{"compound": "Nb4O5", "space_group": "P4_2/nmc, No. 137", "system": "-2.4% (110) biaxial strain", "method": "DFT-r2SCAN", "ε_⊥ (normal to the (110) plane) [%]": 1.923}
{"compound": "TaMoCr2C2", "space_group": "Pm, No. 6", "method": "DFT-HSE06", "calculated energy gap [eV]": 0.00}
{"compound": "In5Ga2As7", "space_group": "R3m, No. 160", "method": "SG4", "heat of formation [eV per atom]": -0.16}
{"compound": "TaTiMoPd", "space_group": "P4mm, No. 99", "method": "DFT-PBEsol", "volume per atom [Å^3/atom]": 15.8}
{"compound": "HfIr8", "space_group": "I4/mmm, No. 139", "method": "DFT-PBEsol", "volume per atom [Å^3/atom]": 14.6}
{"compound": "ordered TiS0.5Se1.5", "space_group": "P2_1/m, No. 11", "method": "rVV10", "density ρ [g/cm³]": 4.559, "mean nearest-neighbor separation [angstrom]": 2.513, "a-axis length [angstrom]": 6.047, "lattice constant b [angstrom]": 3.495, "cell length c [angstrom]": 12.57, "conventional unit cell angle β [°]": 90.86}
{"compound": "Ba6SnO8", "space_group": "Fm-3m, No. 225", "method": "SevenNet-0 (machine-learned potential)", "remark": "without LO-TO splitting", "highest-frequency Γ mode without LO–TO splitting [cm⁻¹]": 441}
{"compound": "BiInS3", "space_group": "R3m, No. 160", "method": "rVV10", "elastic constant C13 [GPa]": 21.99, "elastic constant C33 [GPa]": 41.81, "elastic constant C44 [GPa]": 10.91, "polycrystalline Poisson's ratio ν (Hill average)": 0.349}
{"compound": "Re13Fe3", "space_group": "Amm2", "system": "on the lattice of Mn13Fe3", "method": "PBEsol+DMFT", "largest screened d-shell local moment in the paramagnetic phase [Bohr magnetons]": 0.201, "highest instantaneous on-site magnetic moment of the d electrons [Bohr magnetons]": 1.667, "mass enhancement m*/m": 1.107}
{"compound": "HfZrGe2O8", "space_group": "C2/m, No. 12", "method": "DFT-r2SCAN", "directionally averaged hole effective mass (harmonic mean) [m₀]": 1.684, "shear modulus (VRH average) [GPa]": 120.2, "Hill-averaged Young's modulus [GPa]": 308.1, "polycrystalline Poisson's ratio ν (Hill average)": 0.282, "polycrystalline P-wave velocity [km/s]": 7.618}
{"compound": "Ti2Zr2Se7Te", "space_group": "Pm", "method": "r2SCAN+D3(BJ)", "D(E) averaged from about 0.4 eV below to about 0.4 eV above E_F [states/eV per atom]": 0.236}
{"compound": "MgGeS2", "space_group": "P4/mmm", "method": "DFT-r2SCAN", "volume per atom [Å^3/atom]": 18.6}
{"compound": "CdHgZn2Te4", "space_group": "Pm", "system": "-1.2% biaxial strain in the (001) plane", "method": "DFT-r2SCAN", "calculated energy gap [eV]": 0.86}
{"compound": "HfGe", "space_group": "P6_3/mmc, No. 194", "method": "DFT-PBEsol", "D(E) averaged from about 0.2 eV below to about 0.2 eV above E_F [states/eV per atom]": 0.362, "average v_F [10⁵ m/s]": 4.988}
{"compound": "C10H10Cl2ZnN6O2", "space_group": "P-1", "method": "evGW@r2SCAN", "calculated energy gap [eV]": 6.09}
{"compound": "YbHg2P2", "space_group": "P-3m1", "method": "DFT (LDA)", "remark": "doubtful: it includes the strain energy of another functional's geometry", "heat of formation [eV per atom]": -0.48}
{"compound": "La3V2O7", "space_group": "I4/mmm", "method": "AM05+SOC", "remark": "not the ground state", "D(E) averaged from about 0.4 eV below to about 0.4 eV above E_F [states/eV per atom]": 0.548, "largest magnitude of the atomic orbital moment μ_L [Bohr magnetons]": 0.015}
{"compound": "MgZr3Ir2NiIn2", "space_group": "Amm2, No. 38", "method": "TPSS", "calculated energy gap [eV]": 0.00}
{"compound": "AgCu2Al", "space_group": "Pm, No. 6", "method": "DFT-r2SCAN", "volume per atom [Å^3/atom]": 13.8}
{"compound": "Bi4Te4SeS", "space_group": "P2/m", "system": "-2.25% uniaxial strain along [010], other dimensions held", "method": "HSE06+D3", "calculated lowest direct bandgap [eV]": 0.721, "strain energy E_s [meV atom⁻¹]": 4.125, "longitudinal stress in uniaxial tension (+) or compression (−) [GPa]": -1.847}
{"compound": "MgCd2Te3", "space_group": "Cc, No. 9", "system": "under uniaxial strain of -0.5% in the [010] direction", "method": "DFT-HSE06", "volume per atom [Å^3/atom]": 34.7}
{"compound": "KNaCu2C4", "space_group": "P4/mmm, No. 123", "method": "DFT-PBEsol", "heat of formation [eV per atom]": 0.42}
{"compound": "Ba2CaMgCd2Sb2As2", "space_group": "Cm, No. 8", "method": "PET-MAD-S 1.6 (machine-learned potential)", "heat of formation [eV per atom]": -0.97}
{"compound": "Y2ScInO6", "space_group": "R-3", "method": "G0W0+BSE", "E_b (lowest direct exciton) [eV]": 0.573, "lowest dipole-allowed exciton energy [eV]": 5.850, "lowest photon energy hν with α ≥ 10 μm⁻¹ [eV]": 5.694, "R(589 nm) [%]": 11.49, "n(589 nm)": 2.026}
{"compound": "Zr5Ni2Au", "space_group": "P-4m2", "method": "SevenNet-0 (machine-learned potential)", "lowest zone-centre optic mode frequency (negative when imaginary) [cm⁻¹]": 57.05}
{"compound": "MoS2", "space_group": "P63mc", "method": "r2SCAN+D3(BJ)", "D(E) averaged from about 0.2 eV below to about 0.2 eV above E_F [states/eV per atom]": 0.389}
{"compound": "Cs2AgCoCl6", "space_group": "P-3m1", "method": "DFT-r2SCAN", "volume per atom [Å^3/atom]": 28.7}
{"compound": "CsPbI3 (cesium lead iodide)", "space_group": "Cmcm, No. 63", "method": "DFT-PBEsol", "volume per atom [Å^3/atom]": 44.3, "lab value": "CsPbI3 (Pnma): volume = 47.46 Å³/atom (295 K, diffraction)"}
{"compound": "NiZn2Al", "space_group": "P63/mmc", "system": "on the lattice of PtZn2Al", "method": "DFT-r2SCAN", "D(E) averaged from about 0.2 eV below to about 0.2 eV above E_F [states/eV per atom]": 0.263}
{"compound": "C4H6N10", "space_group": "P21/c", "method": "EV93", "calculated energy gap [eV]": 1.59}
{"compound": "ScGeBiTe4", "system": "ultrathin sheet, biaxially strained in plane by +1%", "method": "mTASK", "directionally averaged hole effective mass (harmonic mean) [m₀]": 0.502}
{"compound": "alpha′-Ag3In", "space_group": "Pm-3m, No. 221", "system": "under uniaxial strain of +2.4% in the [110] direction", "method": "DFT-r2SCAN", "density ρ [g/cm³]": 9.855, "mean nearest-neighbor separation [angstrom]": 2.951, "min. Ag–1NN distance [angstrom]": 2.951, "distance from Ag to its farthest first-shell neighbor [angstrom]": 3.033, "mean transverse strain ε_trans [%]": -0.875}